Simulation summary

When orthorhombic Ag2CrSe2F [No. 59] (ferromagnetic (010) planes stacked antiferromagnetically) is calculated with WC, the largest single-site spin moment (m_max) is 3.165 μ_B.
In experiments on TlMnF3 (Pm-3m), the ordered moment is 4.9 μB (for Mn, neutron powder diffraction). We ran LDA+U on perovskite TlMnF3 and found that its largest single-site spin moment (m_max) is 4.513 μ_B.
In experiments on TiMnO3 (R3c) at ambient pressure, the ordered moment is 3.9 μB (for Mn, at 2 K, by neutron diffraction). When rhombohedral TiMnO3 [No. 161] (at 7.5 GPa) is calculated with DFT (PBEsol), the largest single-site spin moment (m_max) is 3.976 μ_B.
Measurements on unstrained Mn2O3 (Pbca) find an ordered moment of 3.5 μB (for Mn, 2 K, neutron powder diffraction). When Mn2O3 [R-3] (-3% biaxial strain in the (0001) plane, other dimensions held) is calculated with DFT (PBEsol), the largest single-site spin moment (m_max) is 4.494 μ_B and the avg. in-plane stress (+ = tension) is -4.396 GPa.
When tetragonal SrMnAs2 [No. 139] (at 1.5 GPa) is calculated with DFT (PBEsol), the largest single-site spin moment (m_max) is 3.000 μ_B.
We ran GAM on tetragonal FeSbO4 [No. 109] and found that its largest single-site spin moment (m_max) is 3.996 μ_B.
We ran HLE17 on rhombohedral H6VO3F3 [No. 160] and found that its largest single-site spin moment (m_max) is 1.929 μ_B and its 50th-percentile optical transition energy is 13.05 eV.
When CoCd [P6/mmm] (spins up-up-down) is calculated with DFT (PBEsol), the largest single-site spin moment (m_max) is 0.814 μ_B.
We ran HSE06 hybrid DFT on rhombohedral NaIn2TiCl6 [No. 148] and found that its largest single-site spin moment (m_max) is 0.892 μ_B.
We ran HSE06 hybrid DFT on monoclinic CuP2MoSe6 [No. 5] and found that its largest single-site spin moment (m_max) is 2.423 μ_B.
We ran r2SCAN meta-GGA on rhombohedral RuAuF6 [No. 166] and found that its largest single-site spin moment (m_max) is 1.799 μ_B.
We ran LMBJ on orthorhombic LiMgFeO3 [No. 44] (uniaxial [001] strain of -1.5%) and found that its largest single-site spin moment (m_max) is 4.088 μ_B.
We ran SCAN+rVV10 on cubic Ba2IrZnO6 [No. 225] and found that its largest single-site spin moment (m_max) is 1.497 μ_B.
When trigonal KMnVF6 [No. 149] (ε_biax = -3% in the (0001) plane) is calculated with SCAN0, the largest single-site spin moment (m_max) is 4.657 μ_B.
We ran PBEsol+SOC on trigonal TlNiAlF6 [No. 149] and found that its largest single-site spin moment (m_max) is 1.667 μ_B and its maximum absolute site-resolved orbital moment m_orb is 0.172 μ_B.
When C4H14F2CoN2O6 [P21/c] is calculated with HSE06 hybrid DFT, the largest single-site spin moment (m_max) is 2.740 μ_B.
We ran MGGAC on tetragonal EuOBr [No. 129] (uniaxial [001] strain of +0.8%) and found that its largest single-site spin moment (m_max) is 5.907 μ_B.
We ran mTASK on alpha-oxygen (O) (at 1.5 GPa) and found that its largest single-site spin moment (m_max) is 0.850 μ_B.
When CaMnF6 [P312] is calculated with vdW-DF-cx, the largest single-site spin moment (m_max) is 2.649 μ_B.
When tetragonal YbMnIn5 [No. 123] is calculated with r2SCAN meta-GGA (remark: 4f moments left out), the largest single-site spin moment (m_max) is 3.736 μ_B.
We ran HSE06 hybrid DFT on Cu2CoGaSe4 [I-42m] and found that its largest single-site spin moment (m_max) is 2.352 μ_B.
When monoclinic RhSeSO8 [No. 8] (at 8 GPa) is calculated with rev-vdW-DF2, the largest single-site spin moment (m_max) is 0.524 μ_B.
We ran DFT (PBEsol) on monoclinic Sc2V2AsP3O16 [No. 8] (in the ferromagnetic phase) and found that its largest single-site spin moment (m_max) is 1.421 μ_B.
When tetragonal Li3PuO4 [No. 139] is calculated with r2SCAN meta-GGA, the largest single-site spin moment (m_max) is 3.400 μ_B.